Simulation summary

Compound	Symmetry	System	Functional	Remark	Result	experiment
As1 Ba1 Ca1 I1	Pmm2	-	hybrid DFT (HSE06)	-	theoretical direct band gap 1.662 eV	-
Ge2 Sb1 Sc1 Se5	P3m1	-	DFT (LDA)	-	mean atomic volume 22.6 Å³/atom	-
Ge1 Si2	I-4m2	+2% axial strain in the [001] direction	GLLB-SC	-	average electron effective mass 0.28 m_e	-
PtTe2	P-3m1	-	rev-vdW-DF2	-	mean atomic volume 26.3 Å³/atom	volume = 24.43 Å³/atom (diffraction)
Ca2 H6 Os1	Fm-3m	-	DFT-PBEsol	-	theoretical band gap Eg 2.62 eV	-
Cu1 F7 Fe1 Li2	Imma	-	DFT (r2SCAN)	-	magnetic moment per atom 0.36 μ_B/atom	-
Al1 Cr2 Sb1 Se6	R3	-	DFT-PBEsol	-	density 5.269 g/cm3; average nearest-neighbour interatomic distance 2.535 angstrom; a 6.347 angstrom; c-axis lattice parameter 19.69 angstrom; average Sb-site bond length (8 nearest neighbors) 2.969 angstrom	-
cerium monoxide	R3m	-	DFT-PBEsol	not the ground state	density 6.534 g/cm3; average nearest-neighbour interatomic distance 2.325 angstrom; a 3.828 angstrom; c-axis lattice parameter 18.76 angstrom; average Ce-site bond length (4 nearest neighbors) 2.345 angstrom	CeO (Fm-3m): density = 7.9 g/cm³
K2NaAlF6	Fm-3m	-	HSE06@PBE	-	theoretical direct band gap 9.414 eV	-
Ge2 Hf1 O8 Zr1	Cmm2	-	DFT (LDA)	-	theoretical band gap Eg 2.18 eV	-
Mo1 S3 Se3 W2	-	2D form, +2.4% in-plane uniaxial strain perpendicular to the shortest lattice vector	GFN1-xTB (tight binding)	-	strain energy per atom 5.129 meV/atom; uniaxial stress (tension positive) 2.164 N/m	-
As1 P1 V1	Pnma	-	DFT-PBE	-	a 6.513 angstrom; lattice parameter b 3.298 angstrom; c-axis lattice parameter 8.039 angstrom	-